[r2SCAN+D3(BJ)] hexagonal TiSe2 in P63/mmc, #194: density of states within about 0.2 eV of the Fermi energy = 0.281 states/eV per atom, arithmetic mean of the Voigt and Reuss shear moduli = 20.46 GPa, E_Hill = 52.77 GPa, E − E_1T = 139.8 meV atom⁻¹, ν (Hill average) = 0.289
[BEEF-vdW] 3R-TaS2 in R3m, +1% biaxial strain in the (0001) plane: cell volume per atom = 21 A^3/atom [observed: unstrained TaS2 (Fmm2): volume = 35.06 Å³/atom (diffraction)]
[r²SCAN] cubic Mn3Ga in Fm-3m, #225, at 6 GPa: density of states within about 0.2 eV of the Fermi energy = 0.463 states/eV per atom, Fermi velocity averaged over the Fermi surface = 2.901 10⁵ m/s, maximum spin magnetic moment on a single atom = 3.606 μ_B [observed: Mn3Ga (I4/mmm) at ambient pressure: ordered moment = 2 μB (powder, for Mn, neutron diffraction)]
[PBEsol] tetragonal PbCd4S5 in I4/mmm, #139: cell volume per atom = 21 A^3/atom
[r²SCAN] cubic V6GaPt in Pm-3, #200: ρ_calc = 8.711 g/cm³, average nearest-neighbor distance = 2.446 Å, lattice constant a = 4.773 Å, average distance from the Pt site to its 12 nearest neighbors = 2.665 Å
[r²SCAN] orthorhombic VRuCrPt in Pmmm, #47: ρ_calc = 12.44 g/cm³, average nearest-neighbor distance = 2.643 Å, lattice constant a = 3.666 Å, lattice parameter b = 3.808 Å, lattice constant c = 3.815 Å, average distance from the Cr site to its 12 nearest neighbors = 2.661 Å
[CHGNet 0.3.0+D3(BJ) (machine-learned potential)] monoclinic ordered W0.5Mo0.5S0.5Te1.25Se0.25 in Cm, #8: cell volume per atom = 22 A^3/atom
[r²SCAN] cubic BaNi4InO7 in F-43m, #216, spins up-up-down-down: net magnetization = 0.0 μ_B/atom
[rVV10] orthorhombic C7H13Cl2N in P212121, #19: cell volume per atom = 9 A^3/atom [observed: volume = 9.96 Å³/atom (293 K, diffraction)]
[r²SCAN] cubic MnRh7 in Fm-3m, #225: cell volume per atom = 14 A^3/atom
[LDA] trigonal ordered CdSe0.5Te0.5 in P3m1, #156: arithmetic mean of the Voigt and Reuss shear moduli = 14.70 GPa, E_Hill = 40.13 GPa, structural energy difference relative to the Pmn21 form = 11.68 meV atom⁻¹, ν (Hill average) = 0.365, longitudinal acoustic velocity (polycrystalline average) = 3.428 km/s, transverse elastic wave velocity in the polycrystal = 1.582 km/s
[PET-OMat-S+D3(BJ) (machine-learned potential)] rhombohedral Bi3AsS2Te4 in R3m, #160 (remark: without LO-TO splitting): highest optical phonon frequency at Γ = 220 cm⁻¹